At the r2SCAN+D3(BJ) level, Sb2S2Se in R-3m, #166 shows a lattice constant a of 3.934 Å, a lattice constant c of 28.21 Å, a density of 5.095 g/cm³, a mean distance to the nearest neighbour of 2.729 Å, a shortest distance from Se to its first shell of neighbours of 2.975 Å and a longest distance from Se to its first shell of neighbours of 2.975 Å.
According to hybrid DFT (HSE06), In2Ga2PSb3 in Cm, #8 (under 6 GPa) has a calculated band gap of 1.20 eV.
At the hybrid DFT (HSE06) level, PdZnAgCu in P4mm, #99 (remark: doubtful: it relaxed to a cell whose proportions differ from the given one's by over 8%) shows an energy of formation of -0.17 eV/atom.
At the evGW0@r2SCAN level, Ag2HfI6 in R-3, #148 (lattice parameters set to Na2HfI6 values) shows a calculated smallest direct gap of 3.162 eV.
According to DFT (r2SCAN), Heusler HfPd2Sn in Fm-3m, #225 has a density of 12.02 g/cm³, a mean distance to the nearest neighbour of 2.839 Å, a lattice constant a of 6.557 Å and a mean distance from the Hf site to its 8 nearest neighbours of 2.839 Å. In experiments on HfPd2Sn (Fm-3m), a = 6.527 Å (cubic MnCu2Al-type full Heusler, 300 K, powder XRD).
At the AM05 level, Al2B3N5 in I-4m2, #119 (under 2 GPa) shows a mean electronic relative permittivity of 4.771, a long-wavelength refractive index (mean over directions) of 2.184 and a birefringence (extraordinary less ordinary index) of -0.022.
According to DFT-PBEsol, YMn2Ga2C in P4/mmm, #123 (under uniaxial strain of -3% in the [100] direction, other dimensions fixed) has a net moment of 0.27 μB/atom.
According to DFT (r2SCAN), CsCoO2 in P4/nmm, #129 (remark: not the ground state; doubtful) has a hole mass (harmonic mean over directions) of 1.668 m_e.